Simulation summary

crystal; space group; method; remark; result; observed
Li2CuGaSb2; No. 115; HSE06; -; "volumetric mass density 5.43 g cm⁻³; E_hull (compound itself excluded from the hull) 17 meV atom⁻¹"; -
Nb2Mo2O11; No. 5; r2SCAN+rVV10; -; "volumetric mass density 4.38 g cm⁻³; E_hull (compound itself excluded from the hull) 22 meV atom⁻¹; cohesive energy of the solid 6.25 eV per atom"; -
Ti3S4; P63/m; r²SCAN; -; volume 18.9 Å³/atom; -
Rb2BiSe6; No. 148; r2SCAN+rVV10, for the best-conducting or the mean polarisation; above a zero of ε1 at 0.42 eV that is too damped to count; first plasmon energy Ep (best-conducting or mean polarisation) 7.52 eV; -
TaNb4Sb2Te2; No. 8; r2SCAN+rVV10; -; magnetic moment 0.00 Bohr magnetons per atom; -
KCa2YO4; No. 8; r2SCAN+rVV10; -; formation energy -3.12 eV per atom; -
Cs3BiBr6; No. 84; r²SCAN; -; "optical permittivity ε_opt 3.27; frequency of the softest optical mode at the Brillouin-zone center 20 cm⁻¹; highest zone-centre phonon wavenumber with the longitudinal-optical (LO) correction 161 cm⁻¹"; -
Sn2SiSe4; Pc; r²SCAN; -; "electron density-of-states effective mass 2.14 m₀; smallest principal value of the conduction-band effective mass tensor 0.65 m₀; heaviest principal electron mass 1.95 m₀; splitting between the lowest and next conduction bands at the conduction band minimum 0.40 eV; hole density-of-states effective mass 0.85 m₀; smallest principal effective mass of holes 0.16 m₀"; -
orthorhombic BiTaO4; -; HSE06; without LO-TO splitting; top zone-centre optical mode 915 cm⁻¹; -
Y2Cl3; No. 12; r2SCAN+rVV10; -; computed electronic band gap 0.83 eV; optical gap 1.14 eV (at room temperature, from optical reflectance, on a pressed powder)
RaHfS3; No. 194; r2SCAN+rVV10; -; "volumetric mass density 6.44 g cm⁻³; E_hull (compound itself excluded from the hull) 37 meV atom⁻¹; cohesive energy of the solid 5.62 eV per atom"; -
Te2SeO7; Pnma; r2SCAN+D4; -; "frequency of the softest optical mode at the Brillouin-zone center 16 cm⁻¹; highest zone-centre phonon wavenumber with the longitudinal-optical (LO) correction 990 cm⁻¹; smallest eigenvalue of the total (electronic + ionic) static dielectric tensor 9.30"; -
CrSeBr; No. 59; r2SCAN+rVV10; -; me* 0.62 m₀; -
PbCuAsO4; No. 2; r²SCAN; -; computed electronic band gap 2.22 eV; -
MgPd6HgB; F-43m; a learned potential, at 300 K with vibrations, on a structure that the potential relaxed and DFT didn't; -; finite-temperature volume V at 300 K (MLIP, vibrations included) 14.65 Å³/atom; -
AgPbSeI; P3m1; HSE06; -; computed lowest direct bandgap 1.84 eV; -